Simulation summary

rhombohedral bismuth iodide was studied in DFT (LDA), where its volume equals 40.4 Å³/atom. When BiI3 (R-3) is measured, the volume is 42.23 Å³/atom (diffraction).

Ag6AsPO8 [P23] was studied in SevenNet-l3i5 (machine-learned potential), where its volume equals 14.8 Å³/atom.

PtPdNi2Ge4 [Pm] was studied in PET-OMat-S (machine-learned potential), where its volume equals 15.2 Å³/atom.

α-stannous oxide was studied in PBE+D3(BJ), where its volume equals 17.5 Å³/atom. In the lab, SnO (P4/nmm) shows a volume of 17.46 Å³/atom (diffraction).